At the rVV10 level, S3SeSnV (P3m1, trigonal) (remark: without LO-TO splitting) shows a highest phonon wavenumber at q = 0 (without LO–TO splitting) of 331 1/cm.
According to DFT-r2SCAN, Hf2S (P63/mmc, hexagonal) (+1.2% uniaxial strain along [11-20]) (remark: without LO-TO splitting) has a highest phonon wavenumber at q = 0 (without LO–TO splitting) of 315 1/cm.
According to DFT-r2SCAN, Ga5N4P (Imm2, orthorhombic) (remark: without LO-TO splitting) has a highest phonon wavenumber at q = 0 (without LO–TO splitting) of 669 1/cm.
As measured, unstrained NbTe2 (monoclinic distorted 1T, C2/m) has a highest zone-centre phonon of 254.1 cm⁻¹ (Raman spectroscopy). According to rVV10, 1T-NbTe2 (-1.5% uniaxial strain along [1-100], other dimensions held) (remark: without LO-TO splitting) has a highest phonon wavenumber at q = 0 (without LO–TO splitting) of 247 1/cm.
At the DFT-PBEsol level, Hg3Cd5S5Se3 (P3m1) (on the lattice of Hg3Zn5S5Se3) (remark: without LO-TO splitting) shows a highest phonon wavenumber at q = 0 (without LO–TO splitting) of 350 1/cm.
At the PET-OMat-S+D3(BJ) (machine-learned potential) level, Al3GaN3P (Amm2, orthorhombic) (remark: without LO-TO splitting) shows a highest phonon wavenumber at q = 0 (without LO–TO splitting) of 614 1/cm.
According to DFT-r2SCAN, Cu3Au-type Ir3Nb (remark: without LO-TO splitting) has a highest phonon wavenumber at q = 0 (without LO–TO splitting) of 169 1/cm.
At the DFT-r2SCAN level, B2PSb (R3m) (remark: without LO-TO splitting) shows a highest phonon wavenumber at q = 0 (without LO–TO splitting) of 768 1/cm.
According to r2SCAN+D3(BJ), TiSnTaSe6 (P3m1) (+2% biaxial strain in the (10-10) plane, other dimensions held) (remark: without LO-TO splitting) has a highest phonon wavenumber at q = 0 (without LO–TO splitting) of 291 1/cm.
At the DFT-r2SCAN level, CN2Nb2W (Amm2, orthorhombic) (+1.5% shear strain between [010] and [001]) (remark: without LO-TO splitting) shows a highest phonon wavenumber at q = 0 (without LO–TO splitting) of 635 1/cm.
At the DFT-r2SCAN level, CuLiS4Sc2 (I-42m, tetragonal) (on the lattice of LiCuSc2Se4) (remark: without LO-TO splitting) shows a highest phonon wavenumber at q = 0 (without LO–TO splitting) of 304 1/cm.
According to DFT-r2SCAN, CdMgP4Pb2 (I-4, tetragonal) (remark: without LO-TO splitting) has a highest phonon wavenumber at q = 0 (without LO–TO splitting) of 355 1/cm.
At the DFT-r2SCAN level, Au3Hg2In3Te8 (P-4) (on the lattice of Ag3Hg2In3Te8) (remark: without LO-TO splitting) shows a highest phonon wavenumber at q = 0 (without LO–TO splitting) of 161 1/cm.
According to SG4, CuMoTiV (F-43m, cubic) (remark: without LO-TO splitting) has a highest phonon wavenumber at q = 0 (without LO–TO splitting) of 259 1/cm.
According to PET-OMat-S (machine-learned potential), Cd3Mg3S2Se4 (P-3m1, trigonal) (remark: without LO-TO splitting) has a highest phonon wavenumber at q = 0 (without LO–TO splitting) of 313 1/cm.
At the DFT (LDA) level, Ba2CdO3 (P-3m1, trigonal) (remark: without LO-TO splitting) shows a highest phonon wavenumber at q = 0 (without LO–TO splitting) of 422 1/cm.